First-principles data

compound & space group & case & theory & remark & result & expt. \\
\hline
Sr2AlO4 & I4/mmm & (001) surface, 12.4 Å film & SG4 & - & workfunction 3.9 eV & - \\
AgCd2GaO4 & I-42m & (100) surface, 12.8 Å film & HSE06 & - & calculated lowest direct bandgap 1.430 eV & - \\
V8Al3Ga & Immm & - & PET-MAD-S 1.6 (machine-learned potential) & - & average volume per atom 14 Å^3/atom & - \\
Rb3NbSe3Te & R3m & neutral Nb interstitial, 32-atom cell & HSE06 & doubtful & calculated largest gap near EF 0.951 eV & - \\
TaWReS6 & Cm & - & r2SCAN+D3(BJ) & - & average volume per atom 18 Å^3/atom & - \\
Ge₂Bi₂Te₅ & R3m, No. 160 & Al_Ge center (site 2 of 2), on 1 of 8 sublattice sites & rVV10 & - & ΔE_sub 0.1 eV & - \\
Ti2Pt3 & Cmcm & (010) surface, 7.1 Å film & HSE06 & - & calculated band gap 0.0 eV & - \\
PtIn2 & Fm-3m & (311) surface, 7.7 Å film & LDA & - & workfunction 4.4 eV & - \\
NbNO & I4₁md, No. 109 & - & r²SCAN & - & G_VRH 63.80 GPa; polycrystalline Young's modulus (Hill) 172.8 GPa; C12 113.8 GPa; C13 144.6 GPa; C33 206.5 GPa; C44 38.77 GPa & - \\
Y₅TiN₆ & C2/m, No. 12 & (010) face, 10.1 Å thick & HSE06 & - & density of states within about 0.2 eV of the Fermi energy 0.223 states/eV per atom & - \\
Y3InS & Cmcm & - & r²SCAN & - & density of states within about 0.4 eV of the Fermi energy 0.699 states/eV per atom & - \\
Ti4TaN4 & I4/m & - & GGA-PBEsol & - & formation energy per atom -1.7 eV atom⁻¹ & - \\
CsCl-type TmAu & Pm-3m & - & optPBE-vdW & - & magnetic moment 0.6 Bohr magnetons per atom & - \\
AgCu2Al & P4mm & (110) surface, 4.3 Å film & GGA-PBEsol & - & density of states within about 0.2 eV of the Fermi energy 0.527 states/eV per atom & - \\
Y₂Pd₄Sn & R-3m, No. 166 & (10-11) face, 11.6 Å thick & r²SCAN & - & calculated band gap 0.0 eV & - \\
AgHg₂InS₄ & I-42m, No. 121 & - & r²SCAN & doubtful: the gap is so narrow that the bands may be inverted & hole effective mass (harmonic mean over directions) 0.123 m₀ & - \\
Zr₄ZnPd₁₇Ag₂ & I4mm, No. 107 & - & GGA-PBEsol & - & density of states within about 0.4 eV of the Fermi energy 0.417 states/eV per atom & - \\
SnZnSSe & P3m1, No. 156 & free-standing 2D crystal, 3 ML & GLLB-SC & - & hole effective mass (harmonic mean over directions) 2.365 m₀ & - \\
Ti3In3Al2 & P-62m & (10-10) surface, 6.4 Å film & AM05 & - & workfunction 3.4 eV & - \\
NbWMo₁₄ & P4/mmm, No. 123 & neutral Hᵢ center, vs. pure elements, 32 atoms/cell & MACE-MPA-0 (machine-learned potential) & - & defect formation enthalpy ΔHf 0.4 eV & - \\
Mg3BN3 & P4/mmm & - & r²SCAN & - & average volume per atom 11 Å^3/atom & Mg3BN3 (P63/mmc): volume 12.46 Å³/atom (diffraction) \\
Hf₆NiSe₂ & P31m, No. 157 & neutral Niᵢ center, supercell of 27 atoms & TM & - & density of states within about 0.4 eV of the Fermi energy 0.661 states/eV per atom & - \\
In₃PAs₂ & P-3m1, No. 164 & neutral V_In center (next to 6 As), vs. pure elements, 24 atoms/cell & HSE06 & doubtful: it includes the strain energy of another functional's geometry & defect formation enthalpy ΔHf 2.2 eV & - \\
CdSnSeTe & R3m, No. 160 & free-standing 2D crystal, layer number N = 1 & rev-vdW-DF2 & - & formation energy per atom -0.1 eV atom⁻¹ & - \\